Simulation summary

When Ga2AlAs3 [P3m1] (+1.2% biaxial strain in the (0001) plane) is calculated with PW91, the reciprocal of the direction-averaged inverse hole effective mass is 0.145 m_0.
We ran WC on wolframite-type NbScO₄ [P2/c] and found that its E_f is -3.22 eV atom⁻¹.
We ran PBEsol on PdNiGe [P63/mmc] and found that its electronic density of states near the Fermi level (within about 0.2 eV) is 0.601 states/eV per atom.
When PbHgO₃ [R32] (-1% biaxial strain in the (0001) plane) is calculated with r²SCAN, the V/N is 14.5 Å³/atom.
When HgCdC₂S₆ [R3̄] is calculated with r²SCAN+rVV10, the V/N is 20.2 Å³/atom.
We ran r²SCAN on InScO₃ [R32] and found that its bulk elastic modulus is 184 GPa.
We ran MACE-MPA-0 (machine-learned potential) on Ti3Co3GeSi2 [P-62m] (remark: without LO-TO splitting) and found that its highest Γ-point phonon frequency is 409 cm^-1.
When PbCd4Se5 [I4/mmm] (at 3 GPa) is calculated with PET-OMat-S (machine-learned potential), the V/N is 23.9 Å³/atom.
When HgCdS₂ [P3m1] (-2.4% biaxial strain in the (10-10) plane) is calculated with PBE (remark: without LO-TO splitting), the highest Γ-point phonon frequency is 300 cm^-1.
When GeSi₆C₆Sn [R3m] is calculated with PBE, the V/N is 12.5 Å³/atom.
We ran PBE+D3(BJ) on MgCu2Se2 [P-4m2] (remark: doubtful) and found that its shear modulus (VRH average) is 13.01 GPa, its E_VRH is 36.87 GPa, its elastic constant C11 is 113.3 GPa, its elastic constant C12 is 54.37 GPa, its elastic constant C13 is 59.34 GPa and its elastic constant C33 is 97.99 GPa.
When VTi [R3̄m] is calculated with PBE, the V/N is 15.5 Å³/atom.
When Ta₂O₅ [Pmmn] is calculated with PBEsol, the electron effective mass m* is 0.41 m_0.
In experiments on TeO2 (P41212), the volume is 14.66 Å³/atom (diffraction). When α-TeO₂ is calculated with PBEsol, the V/N is 14.4 Å³/atom.
We ran PET-OMat-S (machine-learned potential) on cubic FeVSb (on the lattice of NbFeSb) and found that its shear modulus (VRH average) is 42.95 GPa, its E_VRH is 112.7 GPa, its elastic constant C11 is 203.6 GPa, its elastic constant C12 is 47.64 GPa, its elastic constant C44 is 28.15 GPa and its Poisson's ratio νH in the Hill approximation is 0.311.
When Co₂Rh₂Ru₂TiTa [Pmmm] (+2.4% biaxial strain in the (001) plane) is calculated with optB88-vdW, the electronic density of states near the Fermi level (within about 0.2 eV) is 1.023 states/eV per atom.
When GeTiO₃ [R3̄] (-2% biaxial strain in the (0001) plane) is calculated with MS2, the computed smallest valence-to-conduction band gap at the same k-point is 1.839 eV.
In experiments on CaO (Fm-3m) at ambient pressure, a = 4.811 Å. In experiments on CaO (lime, Fm-3m) at ambient pressure, the density is 3.346 g/cm³ (single crystal, 298 K). When rock-salt CaO [Fm-3m] (at 4 GPa) is calculated with r²SCAN, the unit-cell parameter a is 4.758 Å, the crystal density is 3.457 g cm⁻³, the ⟨dNN⟩ is 2.379 Å, the min. Ca–1NN distance is 2.379 Å, the maximum first-shell Ca–neighbour separation r_max is 2.379 Å and the dilatation ΔV/V is -3.134 %.
When Co₅Pd₃Si₈ [Cm] (+1% uniaxial strain along [100]) is calculated with PBE, the maximum first-shell Si–neighbour separation r_max is 2.695 Å and the average strain perpendicular to the loading direction is -0.358 %.
We ran r²SCAN+D3(BJ) on Sn₂ZrS₆ [C2/m] and found that its V/N is 23.0 Å³/atom.
When Cd3HgTe2Se2 [Pm] is calculated with PBEsol, the crystal density is 6.290 g cm⁻³, the ⟨dNN⟩ is 2.688 Å, the unit-cell parameter a is 7.303 Å, the cell parameter along the b axis is 4.459 Å, the lattice constant c is 7.710 Å and the conventional unit-cell parameter β is 90.01 deg.
In the lab, TiSrO3 (cubic perovskite, Pm-3m) shows a smallest direct gap of 3.77 eV (single crystal, 300 K, spectroscopic ellipsometry). When TiSrO₃ [Amm2] is calculated with PBE0, the computed smallest valence-to-conduction band gap at the same k-point is 4.483 eV.
When TiZrSn₂O₆ [Pmm2] is calculated with MACE-MPA-0 (machine-learned potential) (remark: doubtful: it relaxed to a cell whose proportions differ from the given one's by over 8%), the E_f is -2.49 eV atom⁻¹.
We ran PBEsol on Ge2Au2Te5 [P-3m1] (P-3m1 order with 0% unlike pairs) and found that its E_f is -0.07 eV atom⁻¹.
When an atomically thin sheet of W₂Se₃Te (-1.5% uniaxial strain in its plane, at right angles to a shortest lattice vector) is calculated with PBEsol (remark: doubtful), the ionization potential (IP) is 5.20 eV.
When a sheet of WMoTe4 is calculated with MS2, the EA is 3.72 eV.
We ran r²SCAN+rVV10 on ZrHfGe₂O₈ [I4̄m2] (-4.5% biaxial strain in the (001) plane) and found that its computed smallest valence-to-conduction band gap at the same k-point is 4.983 eV.
We ran HSE06@PBE on ilmenite BiNaO₃ (at 6 GPa) and found that its computed smallest valence-to-conduction band gap at the same k-point is 2.763 eV.
As measured, InS (orthorhombic, Pnnm) has a band gap of 1.9 eV. We ran PBEsol+D3(BJ) on InS [P-6m2] and found that its computed energy gap is 0.77 eV.
When AlCu₃Pd₃Fe [P4̄m2] (+2.4% biaxial strain in the (001) plane) is calculated with r²SCAN+rVV10, the electronic density of states near the Fermi level (within about 0.2 eV) is 0.546 states/eV per atom, the spin polarization near EF is -57.81 % and the largest atomic spin magnetic moment is 3.377 μB.
When Zn₃STe₂ [P3̄m1] is calculated with WC, the V/N is 20.7 Å³/atom.
When Zn₇MgS₈ [P3m1] (+1% biaxial strain in the (0001) plane) is calculated with PBE, the reciprocal of the direction-averaged inverse hole effective mass is 0.436 m_0, the energy difference ΔE with respect to the unstrained lattice is 1.544 meV/atom and the ⟨σ∥⟩ (tension positive) is 1.322 GPa.